Simulation summary

Fe2CoNi5 in Pmmm (uniaxial [001] strain of -1.2%) was studied in PBEsol, where its longest Co–neighbour distance in the first coordination sphere equals 2.484 Å and its average lateral strain equals 0.447 %.
YZnAl in P63/mmc was studied in SG4 (remark: doubtful: the average over energy may be far from the value at the Fermi level itself, and can even change the other way), where its N(E) within ~0.2 eV of EF equals 0.609 states/eV per atom.
Ba3As2S8 in P-3m1 (-1.5% biaxial strain in the (0001) plane) was studied in r2SCAN, where its threshold energy for strong absorption (10 per micrometer) equals 3.379 eV, its optical reflectance for 589 nm light equals 19.52 %, its index of refraction n for 589 nm light equals 2.580, its extinction coefficient at 589 nm equals 0.079, its index of refraction n for 193 nm light equals 2.432 and its extinction coefficient at 193 nm equals 1.788.
Within B3LYP, BaAgPO4 in I-4 is found to have a calculated band gap Eg of 4.46 eV.
SrB2PtO6 in R-3 was studied in SevenNet-0 (machine-learned potential), where its compression modulus equals 106 GPa.
In experiments on TiAl2 (Cmmm), the volume is 16.09 Å³/atom (diffraction). Within HSE06, TiAl2 in Cmcm is found to have a volume per atom of 16.0 Å3/atom.
Within PBEsol+SOC, MnTeS2 in R-3m is found to have a net magnetization of 0.51 μB per atom.
Within SevenNet-l3i5 (machine-learned potential), CdRh2Se4 in C2/m is found to have a volume per atom of 22.0 Å3/atom.